DFT results

Na2BaP2 (I4/mmm) by SCAN+rVV10 => volume 24.4 Å³ per atom
Tl2BaPtO4 (I-4m2) by HSE => volume 17.9 Å³ per atom
La3CuN (P4/mmm) by PET-OMat-S (machine-learned potential) => volume 23.6 Å³ per atom
In4NPAs2 (R3m) by GGA-PBEsol => volume 24.1 Å³ per atom
BaTiO3 (C2221) by GGA-PBEsol => volume 13.0 Å³ per atom [measured: BaTiO3 (R3m): volume 12.84 Å³/atom (diffraction)]
Fe4Si3Ge (Im-3m) by GGA-PBEsol => volume 10.6 Å³ per atom
PbHfO3 (R3c) by r2SCAN+rVV10 => volume 14.0 Å³ per atom [measured: PbHfO3 (Pbam): volume 14.12 Å³/atom (diffraction)]
BeHgSn2As4 (I-42m) by GGA-PBEsol => volume 24.7 Å³ per atom
SnAg4In3 (P-6m2) by HSEsol => volume 20.7 Å³ per atom
Ta3Sn (Pm-3n), -1% uniaxial strain along [111] by r2SCAN-L => volume 18.7 Å³ per atom [measured: unstrained Ta3Sn (Pm-3n): volume 18.36 Å³/atom (diffraction)]
CaMgSn (P4/nmm) by DFT-LDA => volume 26.1 Å³ per atom [measured: CaMgSn (Pnma): volume 26.68 Å³/atom (diffraction)]
ZrTiTe4 (P2/m), -1% uniaxial strain along [001] by rVV10 => volume 29.5 Å³ per atom
Nb2CrMn (Fm-3m), -1% uniaxial strain along [001] by r²SCAN => volume 14.4 Å³ per atom
ScPdGa5 (P4/mmm) by PET-OMat-S (machine-learned potential) => volume 17.8 Å³ per atom
Li2TlGaS4 (I-4) by r²SCAN => volume 21.8 Å³ per atom
monoclinic ZrMo2O8 (C2/c), -2.25% uniaxial strain along [001] by GGA-PBEsol => volume 12.8 Å³ per atom [measured: unstrained ZrMo2O8 (C2/c): volume 13.00 Å³/atom (diffraction)]
Ti2Cu2Si2AsP (P4mm) by PET-OMat-S (machine-learned potential) => volume 14.2 Å³ per atom
SnB2TiO6 (R-3), +1.6% biaxial strain in the (11-20) plane by MACE-MPA-0 (machine-learned potential) => volume 11.7 Å³ per atom
MnRuNiAl (F-43m) by mBEEF => volume 12.5 Å³ per atom
InAl4SbAs4 (Imm2), +1.5% biaxial strain in the (001) plane by r²SCAN => volume 25.5 Å³ per atom
LaGe2NbO8 (I-4) by r²SCAN => volume 11.4 Å³ per atom
CdMgSSe (Pmm2) by PBEsol+D3(BJ) => volume 24.5 Å³ per atom
CaMg2NP (P4/mmm) by DFT-LDA => volume 15.8 Å³ per atom
9R-BaRuO3 (R-3m), -1.6% uniaxial strain along [0001] by SOGGA11 => volume 14.2 Å³ per atom [measured: unstrained BaRuO3 (R-3m): volume 13.78 Å³/atom (diffraction)]
Hf3ZrC4 (Pm-3m) by GGA-PBEsol => volume 12.3 Å³ per atom
CsRb2NbSe3Te (Cm), +1% uniaxial strain along [010] by AM05 => volume 40.5 Å³ per atom
La6Zn4AlIn (I4/mmm) by GGA-PBEsol => volume 26.0 Å³ per atom
Ba2GaNbO6 (Fm-3m) by HSE => volume 13.0 Å³ per atom
LiInS2 (P-3m1) by SevenNet-0 (machine-learned potential) => volume 19.4 Å³ per atom [measured: LiInS2 (Pna21): volume 22.43 Å³/atom (diffraction)]
Zn2SeTe (R3m) by r²SCAN => volume 25.6 Å³ per atom
CsKPdCl4 (Pmmm), +3% biaxial strain in the (001) plane by DFT-LDA => volume 30.3 Å³ per atom
CsLiHfF6 (P312) by SevenNet-0 (machine-learned potential) => volume 19.3 Å³ per atom